Calculated properties

crystal  space group  system  expt.  theory  result
Ba2ErSbO6  Fm-3m  at 300 K  -  DFT (r2SCAN)  phonon thermal conductivity (κ$_{ph}$) 5.4 W m⁻¹ K⁻¹; lattice thermal conductivity without isotope scattering 5.5 W m⁻¹ K⁻¹; κ$_{lat}$ (grain size 100 nm) 4.2 W m⁻¹ K⁻¹; lattice thermal diffusivity α$_L$ 2.4 mm²/s; volumetric specific heat at constant volume 2.30 MJ/(m³ K); heat-capacity-weighted anharmonic phonon linewidth as a percentage of frequency 2.0
Sr$_2$CoN$_2$  I4/mmm  T/K = 300  -  DFT (r2SCAN)  lattice thermal conductivity along the a axis 6.7 W m⁻¹ K⁻¹; lattice thermal conductivity along [010] 6.7 W m⁻¹ K⁻¹; phonon thermal conductivity parallel to c 9.8 W m⁻¹ K⁻¹
Zn2BeO3  Imm2  at 300 K  -  DFT (r2SCAN)  lattice thermal conductivity along the a axis 25 W m⁻¹ K⁻¹; lattice thermal conductivity along [010] 23 W m⁻¹ K⁻¹; phonon thermal conductivity parallel to c 21 W m⁻¹ K⁻¹
half-Heusler TbPtSb  -  T/K = 600  -  DFT (r2SCAN)  phonon thermal conductivity (κ$_{ph}$) 2.4 W m⁻¹ K⁻¹; lattice thermal conductivity without isotope scattering 2.4 W m⁻¹ K⁻¹; κ$_{lat}$ (grain size 100 nm) 1.8 W m⁻¹ K⁻¹; lattice thermal diffusivity α$_L$ 1.4 mm²/s; volumetric specific heat at constant volume 1.72 MJ/(m³ K); heat-capacity-weighted anharmonic phonon linewidth as a percentage of frequency 2.2
Cu$_3$SbSe$_4$  I$\bar{4}$2m  T/K = 300  thermal conductivity 2.91 W/(m K) (polycrystal, 300 K)  DFT (r2SCAN)  phonon thermal conductivity (κ$_{ph}$) 4.7 W m⁻¹ K⁻¹; lattice thermal conductivity without isotope scattering 4.7 W m⁻¹ K⁻¹; κ$_{lat}$ (grain size 100 nm) 2.5 W m⁻¹ K⁻¹; lattice thermal diffusivity α$_L$ 2.7 mm²/s; volumetric specific heat at constant volume 1.76 MJ/(m³ K); heat-capacity-weighted anharmonic phonon linewidth as a percentage of frequency 3.2
hexagonal FeInO$_3$  -  T/K = 600  -  r2SCAN+U  phonon thermal conductivity (κ$_{ph}$) 9.4 W m⁻¹ K⁻¹; lattice thermal conductivity without isotope scattering 9.5 W m⁻¹ K⁻¹; κ$_{lat}$ (grain size 100 nm) 6.4 W m⁻¹ K⁻¹; lattice thermal diffusivity α$_L$ 2.9 mm²/s; volumetric specific heat at constant volume 3.27 MJ/(m³ K); heat-capacity-weighted anharmonic phonon linewidth as a percentage of frequency 3.4
OsO$_3$F$_2$  P2$_1$/c  T/K = 300  -  r2SCAN+rVV10  phonon thermal conductivity (κ$_{ph}$) 1.1 W m⁻¹ K⁻¹; lattice thermal conductivity without isotope scattering 1.1 W m⁻¹ K⁻¹; κ$_{lat}$ (grain size 100 nm) 1.0 W m⁻¹ K⁻¹; lattice thermal diffusivity α$_L$ 0.48 mm²/s; volumetric specific heat at constant volume 2.40 MJ/(m³ K); heat-capacity-weighted anharmonic phonon linewidth as a percentage of frequency 3.7
HfZrO$_4$  I4$_1$md  T/K = 300  -  DFT (r2SCAN)  lattice thermal conductivity along the a axis 3.1 W m⁻¹ K⁻¹; lattice thermal conductivity along [010] 3.1 W m⁻¹ K⁻¹; phonon thermal conductivity parallel to c 2.9 W m⁻¹ K⁻¹
huntite-type GdCr$_3$(BO$_3$)$_4$  -  T/K = 300  -  r2SCAN+U  phonon thermal conductivity (κ$_{ph}$) 7.8 W m⁻¹ K⁻¹; lattice thermal conductivity without isotope scattering 7.9 W m⁻¹ K⁻¹; κ$_{lat}$ (grain size 100 nm) 5.7 W m⁻¹ K⁻¹; lattice thermal diffusivity α$_L$ 3.0 mm²/s; volumetric specific heat at constant volume 2.60 MJ/(m³ K); heat-capacity-weighted anharmonic phonon linewidth as a percentage of frequency 1.1
PtTe$_2$F  C2/m  T/K = 300  -  r2SCAN+rVV10  lattice thermal conductivity along the a axis 1.2 W m⁻¹ K⁻¹; lattice thermal conductivity along [010] 9.9 W m⁻¹ K⁻¹; phonon thermal conductivity parallel to c 2.7 W m⁻¹ K⁻¹
Ce$_3$AgSiS$_7$  P6$_3$  T/K = 300  -  DFT (r2SCAN)  phonon thermal conductivity (κ$_{ph}$) 1.9 W m⁻¹ K⁻¹; lattice thermal conductivity without isotope scattering 1.9 W m⁻¹ K⁻¹; κ$_{lat}$ (grain size 100 nm) 1.4 W m⁻¹ K⁻¹; lattice thermal diffusivity α$_L$ 1.1 mm²/s; volumetric specific heat at constant volume 1.66 MJ/(m³ K); heat-capacity-weighted anharmonic phonon linewidth as a percentage of frequency 2.2
ZnSe$_2$O$_5$  Pbcn  T/K = 300  -  DFT (r2SCAN)  phonon thermal conductivity (κ$_{ph}$) 2.0 W m⁻¹ K⁻¹; lattice thermal conductivity without isotope scattering 2.0 W m⁻¹ K⁻¹; κ$_{lat}$ (grain size 100 nm) 1.7 W m⁻¹ K⁻¹; lattice thermal diffusivity α$_L$ 0.83 mm²/s; volumetric specific heat at constant volume 2.40 MJ/(m³ K); heat-capacity-weighted anharmonic phonon linewidth as a percentage of frequency 3.5
La3BO3N2  Pnma  at 600 K  -  DFT (r2SCAN)  phonon thermal conductivity (κ$_{ph}$) 1.7 W m⁻¹ K⁻¹; lattice thermal conductivity without isotope scattering 1.7 W m⁻¹ K⁻¹; κ$_{lat}$ (grain size 100 nm) 1.6 W m⁻¹ K⁻¹; lattice thermal diffusivity α$_L$ 0.64 mm²/s; volumetric specific heat at constant volume 2.62 MJ/(m³ K); heat-capacity-weighted anharmonic phonon linewidth as a percentage of frequency 5.9
Y$_6$MnSn$_2$S$_{14}$  P3  T/K = 300  -  DFT (r2SCAN)  phonon thermal conductivity (κ$_{ph}$) 1.2 W m⁻¹ K⁻¹; lattice thermal conductivity without isotope scattering 1.2 W m⁻¹ K⁻¹; κ$_{lat}$ (grain size 100 nm) 0.96 W m⁻¹ K⁻¹; lattice thermal diffusivity α$_L$ 0.69 mm²/s; volumetric specific heat at constant volume 1.72 MJ/(m³ K); heat-capacity-weighted anharmonic phonon linewidth as a percentage of frequency 2.3
CdGaSbS  R3m  T/K = 600  -  r2SCAN+rVV10  lattice thermal conductivity along the a axis 5.3 W m⁻¹ K⁻¹; lattice thermal conductivity along [010] 5.3 W m⁻¹ K⁻¹; phonon thermal conductivity parallel to c 4.6 W m⁻¹ K⁻¹
Sc2S3-type Lu$_2$Se$_3$  -  T/K = 300  -  r2SCAN+rVV10  phonon thermal conductivity (κ$_{ph}$) 3.1 W m⁻¹ K⁻¹; lattice thermal conductivity without isotope scattering 3.1 W m⁻¹ K⁻¹; κ$_{lat}$ (grain size 100 nm) 1.7 W m⁻¹ K⁻¹; lattice thermal diffusivity α$_L$ 2.0 mm²/s; volumetric specific heat at constant volume 1.51 MJ/(m³ K); heat-capacity-weighted anharmonic phonon linewidth as a percentage of frequency 1.0